Computed values

cubic perovskite ScRh3B by PET-MAD-S 1.6 (machine-learned potential) → ΔEf -0.8 eV/atom
RuCo6Ni (Pm, No. 6), -1.5% uniaxial strain along [001] by GGA-PBEsol → calculated bandgap 0.0 eV
Sb2POBr (P4/nmm, No. 129) by GGA-PBEsol → ΔEf -0.6 eV/atom
ZrSnSe4 (P2/m), -1.5% biaxial strain in the (100) plane by PBE+D3(BJ) → length of lattice vector a 6.067 Å, lattice parameter b 3.713 Å, lattice constant c 6.610 Å, crystal density 5.867 g/cm^3, mean nearest-neighbour distance 2.689 Å, shortest Se nearest-neighbour distance 2.679 Å
ilmenite-type AgBiO3 by MACE-MPA-0 (machine-learned potential) → ΔEf -0.8 eV/atom
SnPSe3 (P2_1/c, No. 14) by HSE06@PBE → calculated minimum vertical band gap 2.090 eV [measured: band gap = 1.73 eV (single crystal)]
Sr2PtWO6 (I4/m, No. 87) by GGA-PBE → calculated bandgap 0.7 eV
Mn (Im-3m, No. 229) by CHGNet 0.3.0 (machine-learned potential) → volume per atom 11 Å³ per atom [measured: Mn (I-43m): volume = 12.21 Å³/atom (298 K, diffraction)]
Cs3MgCl5 (I4/mcm) by GGA-PBE → calculated bandgap 4.2 eV
ScInN2 (P-1, No. 2) by PET-MAD-S 1.6 (machine-learned potential) → VRH shear modulus G 118.7 GPa, Young's modulus (Voigt–Reuss–Hill average) 295.6 GPa, largest normal-mode wavenumber at the simulation cell's Brillouin-zone center 613.8 1/cm, energy relative to the ordered C2/m structure -1.133 meV per atom
cubic perovskite RbPbI3 by RPBE → C44 3.19 GPa, ν_VRH 0.304, speed of sound (longitudinal, polycrystalline) 2.257 km s⁻¹, polycrystalline transverse sound velocity 1.198 km s⁻¹, Debye temperature from elastic wave velocities 104.4 K
Mg4Se3Te (Cm, No. 8), +3% biaxial strain in the (001) plane, other dimensions held by PET-MAD-S 1.6 (machine-learned potential) → strain energy per atom 14.64 meV per atom, mean in-plane stress σ∥ (positive = tensile) 2.633 GPa
WP (P-6m2, No. 187) by GGA-PBE → bulk modulus B0 242 GPa
MgCdC12 (P6/mmm, No. 191), at 5 GPa by GGA-PBEsol → volume per atom 11 Å³ per atom
Li2SnWO6 (R3) by r²SCAN → volume per atom 10 Å³ per atom
Cs4CdNi3F12 (R-3m, No. 166) by PBEsol+U → largest single-site spin moment (m_max) 1.822 μB